DFT results

HSE06@PBE predicts that AlGaSb2(010) surface in Pmc21, #26 (15.0 Å film) has a computed bandgap of 1.2 eV. PBEsol gives Co2Mg in P63/mmc, #194 a computed bandgap of 0.0 eV. PBEsol gives the (100) surface of Ca3H2I4 in I4/mmm (17.9 Å film) a computed bandgap of 2.5 eV. HSE06@PBE gives Cd2Cl6Hg in C2/m, #12 a computed bandgap of 3.8 eV. HSE06 predicts that HfIn2MgO12Sc4 in C2, #5 has a computed bandgap of 4.2 eV. PBEsol predicts that the (11-20) surface of AlBN2 in R3m (7.2 Å film) has a computed bandgap of 1.7 eV. PBE gives Al2O6ScY in R32, #155 a computed bandgap of 4.0 eV. HSE06@PBE predicts that Cd2SeTe(11-20) surface in P3m1, #156 (6.8 Å film) has a computed bandgap of 2.3 eV. PBE0@PBE gives an ultrathin sheet of AgBr4Sb in P2/m, #10 (2 layers) a computed bandgap of 3.4 eV. LDA (VWN) gives a sheet of TaSnSe4 in P2/m (1 layer) a computed bandgap of 0.0 eV. PBEsol predicts that SiO2 in P6222 has a computed bandgap of 5.6 eV. As measured, SiO2 (amorphous, fused silica) has a band gap of 9.0 eV (298 K). PBE0@PBE gives Al2GaP3 in P3m1, #156 a computed bandgap of 2.9 eV. rev-vdW-DF2 predicts that CrSi2-type Ge2Ta(0001) surface (13.5 Å film) has a computed bandgap of 0.0 eV. In experiments on bulk Ge2Ta (C40, P6222), the band gap is 0 eV (a metal, no gap). PBEsol gives Cd6Mg2SSe4Te3 in Cm, #8 a computed bandgap of 0.7 eV. PBEsol gives BiPb(001) surface in Fm-3m, #225 (16.0 Å film) a computed bandgap of 0.0 eV. PBEsol gives the (110) surface of Heusler MnRh2Sn in Fm-3m (6.6 Å film) a computed bandgap of 0.0 eV. PW91 gives the (110) surface of Si3C2Ge in C2221 (13.6 Å film) a computed bandgap of 0.6 eV. HSE06@PBE gives an ultrathin sheet of 1T-HfS2 in P-3m1, #164 (3 layers) a computed bandgap of 2.1 eV. Experimentally, bulk HfS2 (P-3m1) has a band gap of 2.0 eV (indirect). LDA predicts that rhombohedral Br3CsGe in R3m, #160 (remark: doubtful) has a computed bandgap of 0.1 eV. HSE06@PBE gives H2Sr(111) surface in Fm-3m, #225 (13.5 Å film) a computed bandgap of 2.3 eV. HSEsol gives an ultrathin sheet of AsClTi in P3m1, #156 (1 layer) a computed bandgap of 1.3 eV. HSE06@PBE predicts that GeSi5(100) surface in I-4m2, #119 (7.8 Å film, hydrogen-capped) has a computed bandgap of 1.9 eV. PW91 predicts that fcc Rh(001) surface (7.7 Å film) has a computed bandgap of 0.0 eV. Measurements on bulk Rh (Fm-3m) find a band gap of 0 eV (a metal, no gap). HSE06@PBE gives GeSi(001) surface in C2/c, #15 (5.6 Å film, hydrogen-capped) a computed bandgap of 2.8 eV. As measured, Si0.5Ge0.5 (alloy, amorphous) has an optical gap of 1.43 eV (film, hydrogenated a-Si,Ge:H, about 50 at.% Ge, magnetron sputtered, Tauc plot). r2SCAN gives HfO4Ti(100) surface in I-4m2, #119 (3.9 Å film) a computed bandgap of 4.2 eV. Measurements on HfO4Ti (orthorhombic, Pbcn) find an optical gap of 3.42 eV (nanostructure, nanocrystalline sputtered film, allowed indirect transition, optical transmission). LDA gives CIn2Te in R3m, #160 a computed bandgap of 0.0 eV. PBE0 predicts that BaO6SrTiZr in I-4, #82 has a computed bandgap of 4.8 eV. PBE predicts that E-phase NiSiTi(100) surface (6.2 Å film) has a computed bandgap of 0.0 eV. PBEsol predicts that β-Na3PS4(001) surface (17.3 Å film) has a computed bandgap of 2.3 eV. Experimentally, bulk Na3PS4 (P-421c) has a band gap of 4.05 eV (powder, UV-vis diffuse reflectance). PBE predicts that NiRu in P4/mmm has a computed bandgap of 0.0 eV. PBEsol predicts that the (110) surface of zinc-blende AlP in F-43m (5.8 Å film) has a computed bandgap of 0.4 eV. In experiments on bulk AlP (F-43m), the band gap is 2.49 eV. HSE03 gives rock-salt ClK a computed bandgap of 6.3 eV. Measurements on it find a band gap of 8.4 eV (rocksalt).